DFT results

scheelite-type BaWO4 (#88) (under 1.5 GPa pressure) was studied in r²SCAN (remark: without LO-TO splitting), where its highest phonon wavenumber at q = 0 (without LO–TO splitting) equals 942 cm^-1. In the lab, BaWO4 (scheelite, I41/a) at ambient pressure shows a highest zone-centre phonon of 926 cm⁻¹ (single crystal, 300 K, Raman scattering).

Pb2 Se1 Sn2 Te3 (#160) ((0001) in-plane biaxial strain of -0.5%) was studied in HSE06 (remark: without LO-TO splitting), where its highest phonon wavenumber at q = 0 (without LO–TO splitting) equals 144 cm^-1.

trigonal Se (#152) (under 6 GPa pressure) was studied in rev-vdW-DF2 (remark: without LO-TO splitting), where its highest phonon wavenumber at q = 0 (without LO–TO splitting) equals 198 cm^-1. Measurements on Se (P3221) at ambient pressure find a highest zone-centre phonon of 237 cm⁻¹ (Raman-active A1 mode).

Within r²SCAN, Au2 Cs1 Rb1 Se4 Te2 (#5) (+1% strain along the [100] axis, no transverse cell relaxation) (remark: without LO-TO splitting) is found to have a highest phonon wavenumber at q = 0 (without LO–TO splitting) of 229 cm^-1.

Within MACE-MPA-0 (machine-learned potential), Bi1 Mg1 O3 (#148) (+2% biaxial strain in (10-10), no Poisson relaxation) (remark: without LO-TO splitting) is found to have a highest phonon wavenumber at q = 0 (without LO–TO splitting) of 488 cm^-1.

Within PET-MAD-S 1.6 (machine-learned potential), chalcopyrite AgGaS2 (#122) ([001] axis strained uniaxially by -0.75%) (remark: without LO-TO splitting) is found to have a highest phonon wavenumber at q = 0 (without LO–TO splitting) of 347 cm^-1. As measured, unstrained AgGaS2 (I-42d) has a highest zone-centre phonon of 368.3 cm⁻¹ (E(TO) mode).

Within HSE06+D3, S2 Zr1 (#186) (remark: without LO-TO splitting) is found to have a highest phonon wavenumber at q = 0 (without LO–TO splitting) of 361 cm^-1. In experiments on S2 Zr1 (P-3m1), the highest zone-centre phonon is 335 cm⁻¹ (Raman at room temperature).

Ag2 Au1 In1 (#123) was studied in r²SCAN (remark: without LO-TO splitting), where its highest phonon wavenumber at q = 0 (without LO–TO splitting) equals 141 cm^-1.

Within GGA-PBEsol, In1 O4 Ta1 (#88) (remark: without LO-TO splitting) is found to have a highest phonon wavenumber at q = 0 (without LO–TO splitting) of 774 cm^-1. Experiment gives In1 O4 Ta1 (P2/c) a highest zone-centre phonon of 829 cm⁻¹ (powder, Raman scattering).

Within GGA-PBEsol, Al1 As5 Ga1 In2 Sb1 (#8) ([001] axis strained uniaxially by +4.5%) (remark: without LO-TO splitting) is found to have a highest phonon wavenumber at q = 0 (without LO–TO splitting) of 339 cm^-1.

As2 K2 Pt1 (#63) was studied in optPBE-vdW (remark: without LO-TO splitting), where its highest phonon wavenumber at q = 0 (without LO–TO splitting) equals 266 cm^-1.

B1 Mg3 N3 (#123) was studied in r²SCAN (remark: without LO-TO splitting), where its highest phonon wavenumber at q = 0 (without LO–TO splitting) equals 1778 cm^-1.

GeC (R3m) was studied in GGA-PBEsol (remark: without LO-TO splitting), where its highest phonon wavenumber at q = 0 (without LO–TO splitting) equals 774 cm^-1.

AgInCl4 (I-4) (at 3 GPa) was studied in HSE06 (remark: without LO-TO splitting), where its highest phonon wavenumber at q = 0 (without LO–TO splitting) equals 327 cm^-1.

Within HSE03, Fe1 Rh2 Zr3 (#123) (remark: doubtful; without LO-TO splitting) is found to have a highest phonon wavenumber at q = 0 (without LO–TO splitting) of 223 cm^-1.

Within HSE06, Mg1 Pt2 Sc1 Y1 (#119) (remark: without LO-TO splitting) is found to have a highest phonon wavenumber at q = 0 (without LO–TO splitting) of 346 cm^-1.